First-principles data

Compound & Symmetry & Case & experiment & Functional & Remark & Result \\
\hline
ordered Sc0.25Ga0.25Al0.5N & #6 & Pm ordering, 62% unlike pairs & - & HSE06 hybrid DFT & - & calculated E_gap 4.42 eV \\
C12H12CrO6 & #146 & - & a = 12.698, c = 6.858 Å (293 K, diffraction) & r2SCAN+D3(BJ) & doubtful: two programs disagree under rVV10 & lattice parameter c 6.792 Å \\
Au6O7Si2 & #13 & - & - & r2SCAN meta-GGA & - & E_form -0.96 eV per atom \\
C2H8Cl2N4O2Zn & #2 & - & - & r2SCAN+D3(BJ) & - & calculated minimum direct energy gap 5.540 eV \\
CuSn2V & #123 & - & - & DFT (PBEsol) & not the ground state; doubtful; without LO-TO splitting & ω_max(Γ) 226 cm^-1 \\
C6H14O5 & #5 & at 3 GPa & - & r2SCAN+D3(BJ) & doubtful & hole effective mass (harmonic mean over directions) 1.967 m0 \\
CeRbS2 & #166 & +4.5% shear deformation between [11-20] and [0001] & - & r2SCAN+SOC & - & largest local spin magnetic moment μ_spin 0.975 μ_B; maximum absolute m_orb over all atomic sites 0.191 μ_B \\
CoReS4 & #65 & - & - & DFT (PBEsol) & - & mean atomic volume 16.2 Å3/atom \\
Br2NbS & #5 & - & - & vdW-DF-cx & - & calculated minimum direct energy gap 0.957 eV \\
Hf3TiC2Te2 & P-3m1 & - & - & r2SCAN+rVV10 & - & density of states N(E) averaged over approximately E_F ± 0.4 eV 0.254 states/eV per atom \\
BeO & P42/mnm & -2% uniaxial strain along [100] & - & HSE06 hybrid DFT & - & CBM effective mass 0.58 m0 \\
ordered Ga0.4Al0.6P & #8 & +1.5% uniaxial deformation along [100] & - & MACE-MPA-0+D3(BJ) (machine-learned potential) & - & mean atomic volume 20.4 Å3/atom \\
SeTe2Zn3 & #21 & - & - & HSE06 hybrid DFT & doubtful: it includes the strain energy of another functional's geometry & E_form -0.50 eV per atom \\
Fe2Rh5Si & #55 & - & - & HSE06 hybrid DFT & - & calculated E_gap 0.00 eV \\
MgLu3Rh3Zn2 & Amm2 & - & - & PET-MAD-S 1.6 (machine-learned potential) & - & modulus of rigidity (Hill average) 31.94 GPa; Hill-averaged Young's modulus 86.93 GPa; Poisson's ratio ν_H in the Hill approximation 0.361; v_L (polycrystal) 3.835 km s⁻¹; polycrystalline transverse sound velocity 1.790 km s⁻¹; Debye temperature derived from elastic moduli 227.7 K \\
Fe2SbZr & #194 & - & - & r2SCAN meta-GGA & not the ground state & mean atomic volume 16.9 Å3/atom \\
MgO5V2 & #63 & +3.38% shear deformation between [001] and [100] & - & r2SCAN meta-GGA & - & magnetization M 0.25 μ_B/atom \\
Al2Ga2Sc & #139 & constrained to the YbGa2Al2 lattice & - & r2SCAN-L & - & calculated E_gap 0.00 eV \\
ScAgSi2 & P4/nmm & - & - & HSE06 hybrid DFT & - & minimum optical phonon frequency ω_min at the Γ point (imaginary modes negative) 77.56 cm^-1 \\
Bi2GeO5 & #36 & biaxially strained by +1% in the (100) plane & - & r2SCAN meta-GGA & - & distance from O to its farthest first-shell neighbor 2.788 Å; out-of-plane strain ε_⊥ for the (100) orientation -0.766 % \\
AgPt7 & #225 & - & - & r2SCAN meta-GGA & - & mean atomic volume 15.4 Å3/atom \\
antimony oxybromide & #129 & biaxially strained by +1.5% in the (001) plane & - & HSE06+D3 & - & mean atomic volume 20.5 Å3/atom \\
C10H15N3S8 & P1 & - & - & r2SCAN+D3(BJ) & doubtful & hole effective mass (harmonic mean over directions) 7.295 m0 \\
AsCaGaO & #186 & +2.25% shear deformation between [0001] and [1-100] & - & DFT (PBEsol) & - & calculated E_gap 1.62 eV \\